CdMg2AsAt3 [#25]; r2SCAN+rVV10; net spin moment: 0.00 μ_B/atom
CoSc3 [#63]; PBEsol; net spin moment: 0.00 μ_B/atom
YbCs2Cl4 [#139]; r2SCAN; net spin moment: 0.00 μ_B/atom
Rb2CaSe2O6 [#166]; r2SCAN; net spin moment: 0.00 μ_B/atom
Mn3B [#140]; r2SCAN; net spin moment: 0.00 μ_B/atom
CuBa2SbO6 [#123]; r2SCAN; net spin moment: 0.00 μ_B/atom
Pt3CdS4 [#47]; r2SCAN; net spin moment: 0.00 μ_B/atom
P4S5I2 [#1]; r2SCAN+D4; net spin moment: 0.00 μ_B/atom
tetragonal CoRh2Sb; r2SCAN; net spin moment: 0.55 μ_B/atom; vs expt.: saturation moment per atom 0.65 μB (tetragonal D0_22 Heusler, single crystal, 2 K, magnetometry)
potassium lanthanum tungstate (KLaW2O8) [#126]; HSE06; net spin moment: 0.00 μ_B/atom
beta-lithium nitride; HSE06; net spin moment: 0.00 μ_B/atom
Mo2VN3 [#186]; r2SCAN; net spin moment: 0.00 μ_B/atom
Lu(OH)3 [P6322]; r2SCAN+D4; net spin moment: 0.00 μ_B/atom
AlNiSc2 [#225]; r2SCAN; net spin moment: 0.00 μ_B/atom
SnFeAg2S4 [#121]; PBE; net spin moment: 0.00 μ_B/atom
InNi5EuAs2 [#123]; r2SCAN; net spin moment: 0.00 μ_B/atom
BeLiB [#11]; r2SCAN; net spin moment: 0.00 μ_B/atom
Fe5Br2Cl10 [P2/m]; r2SCAN+U+rVV10 (remark: the magnetic order is undecided); net spin moment: 1.29 μ_B/atom
KMn3O6 [P2/m]; r2SCAN+U (remark: the magnetic order is undecided); net spin moment: 0.10 μ_B/atom
Mn2BeCs2Te4 [#134]; r2SCAN+rVV10; net spin moment: 0.00 μ_B/atom
Al2CuNi2Co [#164]; r2SCAN; net spin moment: 0.00 μ_B/atom
Li3HS [#194]; PBE; net spin moment: 0.00 μ_B/atom
germane (GeH4) [#199]; r2SCAN+rVV10; net spin moment: 0.00 μ_B/atom
NH3I [R-3m]; r2SCAN+D4; net spin moment: 0.00 μ_B/atom
Hg2LuF7 [#227]; r2SCAN; net spin moment: 0.00 μ_B/atom
Mo2Nb2Ba3O13 [#139]; r2SCAN; net spin moment: 0.02 μ_B/atom
Zr2ThO6 [#59]; r2SCAN; net spin moment: 0.00 μ_B/atom
ScSiB [Imma]; r2SCAN; net spin moment: 0.00 μ_B/atom
Li5NiSb2 [P-4m2]; r2SCAN; net spin moment: 0.00 μ_B/atom
Mg2PbF6 [#225]; HSE06; net spin moment: 0.00 μ_B/atom
λ-Ta2O5 [Pbam]; r2SCAN; net spin moment: 0.00 μ_B/atom
KCuZnS2 [I-4m2]; r2SCAN+rVV10; net spin moment: 0.00 μ_B/atom